DFT results

We ran HSE06+D3 on cubic Hg3O2Cl2 [I213, no. 199] and found that its mean atomic volume is 22 Å³/atom. As measured, Hg3O2Cl2 (P21/c) has a volume of 19.60 Å³/atom (diffraction).
When tetragonal ThMnCuGe2 [I-4m2, no. 119] is calculated with r2SCAN meta-GGA, the mass density is 9.02 g/cm³, the E_coh is 4.69 eV/atom and the density of states at the Fermi level is 0.37 per eV per atom.
When C1b MnRhSb is calculated with GGA-PBE, the max. atomic moment is 3.54 Bohr magnetons, the magnetisation μ0M is 0.69 T, the absolute DOS spin polarization at EF is 16 % and the energy change from FM to the most stable non-FM ordering is 57 meV per magnetic atom. As measured, it has a saturation moment per atom of 1.21 μB (C1_b half-Heusler).
We ran GGA-PBE on ReO3 [P6/mmm] and found that its net spin moment is 0.1 μB/atom.
When orthorhombic BeMnSiO4 [I212121, no. 24] is calculated with r2SCAN+U, the max. atomic moment is 4.11 Bohr magnetons, the magnetisation μ0M is 0.00 T and the energy change from FM to the most stable non-FM ordering is -0.9 meV per magnetic atom.
We ran r2SCAN meta-GGA on orthorhombic Rb4Cu5O10 [Fmmm, no. 69] and found that its formation energy from the elements is -1.0 eV/atom.
When UO2(OH)2·H2O [Pnc2] is calculated with r2SCAN+D4, the formation energy from the elements is -1.9 eV/atom. As measured, UO2(OH)2(H2O) (orthorhombic) has a formation enthalpy of -1827 kJ/mol (298 K).
When rhombohedral K3Cu3As2 [R-3m, no. 166] is calculated with r2SCAN meta-GGA, the formation energy from the elements is -0.4 eV/atom.